Calculated properties

According to r2SCAN+rVV10, SrCaLaBiO6 (Pc) has a heat of formation of -2.71 eV/atom.

At the r2SCAN+rVV10 level, HgCd2S3 (Cc) shows a heat of formation of -0.59 eV/atom.

According to r2SCAN+rVV10, CsErTe2 (P63/mmc) has a heat of formation of -1.64 eV/atom.

According to r2SCAN, FeCo4Al3 (Im-3m) has a heat of formation of -0.43 eV/atom.

According to r2SCAN, ZrTaOs (P4/nmm) has a heat of formation of -0.39 eV/atom.

At the r2SCAN+U level, NiMnP2O7 (C2) shows a heat of formation of -2.28 eV/atom.

At the r2SCAN level, Ga3Se2S2 (C2/m) shows a heat of formation of -0.54 eV/atom.

According to r2SCAN, ZrRh2Au (P4/mmm) has a heat of formation of -0.72 eV/atom.

According to r2SCAN, SrHf(BO3)2 (R-3) has a heat of formation of -3.20 eV/atom.

At the r2SCAN+rVV10 level, SrGe2O3 (Cmcm) shows a heat of formation of -1.94 eV/atom.

At the r2SCAN level, Ba2Pt (R-3m) shows a heat of formation of -0.73 eV/atom.

According to HSE06, CuInTeS (Cc) has a heat of formation of -0.51 eV/atom.

According to r2SCANh, Y3AlO6 (Cmc21) has a heat of formation of -3.76 eV/atom.

At the PBE0 level, RaBaDy4O8 (Pmc21) shows a heat of formation of -3.39 eV/atom.

According to r2SCAN+D4, Ge3AsTe6 (P21/m) has a heat of formation of 0.04 eV/atom.

According to r2SCAN, silver orthosilicate (Ag4SiO4) (P42/n) has a heat of formation of -1.11 eV/atom.

At the HSEsol level, KNa2P (Pmmn) shows a heat of formation of -0.33 eV/atom.

At the r2SCAN+rVV10 level, Rb7O2Br3 (I4/mmm) shows a heat of formation of -1.55 eV/atom.

According to r2SCAN, GdFe4B (P6/mmm) has a heat of formation of -0.16 eV/atom.

At the r2SCAN level, ScMgTl (P63/mmc) shows a heat of formation of -0.30 eV/atom.

According to r2SCAN-L, Ca2Cu3Ga6 (P-62m) has a heat of formation of -0.33 eV/atom.

According to r2SCAN, geikielite (magnesium titanium trioxide) (R-3) has a heat of formation of -3.26 eV/atom. In experiments on it, the formation enthalpy is -1572.6 kJ/mol, or -3.2598 eV/atom (trigonal, 298 K).

According to r2SCAN, CaTe2O5 (P21/c) has a heat of formation of -1.76 eV/atom.

According to r2SCAN, CaO (Pm-3m) has a heat of formation of -2.74 eV/atom. In experiments on CaO (Fm-3m), the formation enthalpy is -635 kJ/mol (298 K, Kubaschewski thermochemical tables).

At the r2SCAN level, Sc2OsPb (Fm-3m) shows a heat of formation of -0.29 eV/atom.

According to r2SCAN, Ca8Mg (I4/mmm) has a heat of formation of 0.00 eV/atom.

At the r2SCAN+rVV10 level, C5N6 (P3221) shows a heat of formation of 0.54 eV/atom.

At the r2SCAN level, ZrIr (Pm-3m) shows a heat of formation of -0.86 eV/atom.

According to r2SCANh, LuBiO3 (R3c) has a heat of formation of -2.52 eV/atom.

According to HSE06, spinel cobalt manganite has a heat of formation of -1.84 eV/atom.

According to PBEsol, Ca2Rh3Au (R-3m) has a heat of formation of -0.46 eV/atom.

According to r2SCAN, LaRu2Al2B (P4/mmm) has a heat of formation of -0.68 eV/atom.